Calculated properties

- (110)-oriented zinc-blende gallium phosphide surface, 11.5 Å thick film: HSE06@PBE computed band gap 1.80 eV; vs experiment: bulk GaP (cubic, F-43m): band gap = 2.26 eV (300 K)
- tetragonal YOF (space group P4/nmm), (100) surface, 5.7 Å film: PBEsol computed band gap 3.39 eV; vs experiment: bulk YOF (R-3m): band gap = 7.2 eV (powder)
- (11-20)-oriented InBAs2 surface (space group R3m), 3.8 Å thick film: LDA computed band gap 1.16 eV
- paraguanajuatite (bismuth selenide), nanosheet, 2-layer-thick film: HSE06@PBE computed band gap 0.84 eV; vs experiment: Bi2Se3 (tetradymite-type layered, R-3m): optical gap = 0.52 eV (few layers, film, 6 layers, optical absorption)
- magnesium silicon nitride (MgSiN2) (space group R3m): HSE06@PBE computed band gap 3.01 eV; vs experiment: MgSiN2 (Pna21): band gap = 5.6 eV (X-ray emission and absorption)
- ordered K0.25Li0.75NbO3 (space group R3): LDA computed band gap 3.01 eV
- CoAuIn4 (space group R-3m), (11-20) surface, 4.5 Å film: r²SCAN computed band gap 0.00 eV
- ordered Ba2Hg0.5Cd0.5Sn (space group R-3m): PBE computed band gap 0.00 eV
- calcium zirconium sulfide (CaZrS3) (space group Pnma): r²SCAN computed band gap 0.79 eV
- FeAs2 (space group Pnnm), (010) surface, 17.6 Å film: HSE06 (remark: doubtful: the step to a band edge, which was taken from another method's bands, may not hold here) computed band gap 0.77 eV; vs experiment: bulk FeAs2 (marcasite, Pnnm): band gap = 0.2 eV (single crystal, electrical resistivity)
- Mg2Pt3O8 (space group R-3m), (0001) surface, 9.7 Å film: HSE06@PBE computed band gap 3.54 eV
- gamma-InSe (space group R3m): r2SCAN+D3(BJ) computed band gap 0.82 eV; vs experiment: band gap = 1.25 eV (γ, single crystal, 298 K, PL peak energy, exfoliated multilayer flake about 20 nm thick, photoluminescence)
- Ga2GeSiO7 (space group Cm), (010) surface, 4.1 Å film: PBE computed band gap 1.80 eV
- (110)-oriented zinc-blende mercury selenide surface, 13.1 Å thick film: optB88-vdW computed band gap 0.22 eV; vs experiment: bulk HgSe (F-43m): band gap = 0.0 eV (zero-gap material)
- LiBiI4 (space group Imma): PBE computed band gap 1.69 eV
- (11-20)-oriented CuPt-ordered InP0.5As0.5 surface, 8.4 Å thick film: LDA+SOC computed band gap 0.93 eV
- Sn2TiSi3O12 (space group P2): r2SCAN+rVV10 computed band gap 4.00 eV
- ZnNiAs2Te2 (space group Pmn21): PBEsol computed band gap 0.00 eV
- Al8Cu2AuAg (space group C222): PBEsol computed band gap 0.00 eV
- beta-cristobalite silica (space group I-42d): PBE0@PBE computed band gap 8.31 eV; vs experiment: SiO2 (quartz, P3121): band gap = 9.0 eV (approximate)
- Zr3SiO8 (space group P2/m): PBEsol computed band gap 2.60 eV
- Nb2O5 (space group Pmmn), (010) surface, 6.4 Å film: HSE06@PBE computed band gap 3.71 eV; vs experiment: bulk Nb2O5 (orthorhombic, Pbam): band gap = 3.5 eV
- (100)-oriented Ga3AsP2 surface (space group Cmc21), 11.6 Å thick film: HSE06@PBE computed band gap 2.02 eV
- sodium yttrium oxide (NaYO2) (space group R-3m), (11-20) slab, 6.8 Å thick film: HSE06@PBE computed band gap 4.04 eV
- Na3PSe4 (space group P-421c), (001) surface, 11.2 Å film: PBE0@PBE computed band gap 3.21 eV
- ScAlB2N4 (space group Pm): GW (G₀W₀@PBE) computed band gap 3.58 eV
- indium(I) iodide (InI) (space group Cmcm), (010) slab, 12.5 Å thick film: PBE0@PBE computed band gap 2.43 eV
- (001)-oriented GeSiN2O surface (space group P21), 9.6 Å thick film: PBEsol computed band gap 2.68 eV
- (110)-oriented cubic indium phosphide surface (space group F-43m), 16.9 Å thick film: HSE06@PBE computed band gap 1.50 eV; vs experiment: bulk InP (sphalerite, F-43m): band gap = 1.3 eV
- (100)-oriented Mo2W surface (space group Fmmm), 7.8 Å thick film: PBEsol computed band gap 0.00 eV
- ordered NiSi0.75Ge0.25 (space group Pm): r²SCAN computed band gap 0.00 eV
- MgCd2SeTe2 (space group P3m1): AM05 computed band gap 0.65 eV